Calculated properties

According to r²SCAN, LiCa7Te8F48 in I4mm has an E_form of -2.81 eV/atom. According to r²SCAN, SrBe3O4 in P-62c has an atomic volume of 10.2 A^3/atom. When it is measured, the volume is 10.21 Å³/atom (diffraction). At the r²SCAN level, ZnGa2GeN4 in P-42m shows an atomic volume of 11.3 A^3/atom. According to r²SCAN, CsTi4O8 in C2/m has a weighted surface energy of the Wulff shape of 0.51 J/m2, a percentage area of the main crystallographic form in the equilibrium habit of 45 %, an equilibrium crystal shape (ECS) flatness of 2.35, an elongation of the equilibrium crystal shape of 1.52, an equilibrium morphology sphericity of 0.76 and an E_form (5 nm NP) of -3.106 eV/atom. At the r²SCAN level, Cd2PCl in I-42d shows an atomic volume of 27.9 A^3/atom. At the r²SCAN level, CuGaSi2O6 (11-1) in C2/c shows an ionisation energy of 5.84 eV. According to r2SCAN+U, BaCu2O4 in Imma has a mass density of 4.97 g/cc and an energy above the convex hull of competing phases of 44 meV atom⁻¹. At the r²SCAN level, SrLa2Ga2O7 (100) in Ama2 shows a surface formation energy of 1.23 J/m2. According to r²SCAN, SrCu2O2 (001) in C2/m has an ionisation energy of 4.45 eV. According to r²SCAN, As2O5 in C2/c has a r2SCAN electronic dielectric constant of 3.70. At the r²SCAN level, Zn3Sn2Ge5P6 in I-43m shows a bulk modulus K of 74 GPa. At the r2SCAN+rVV10 level, TeSe2 in C2 shows an atomic volume of 28.9 A^3/atom.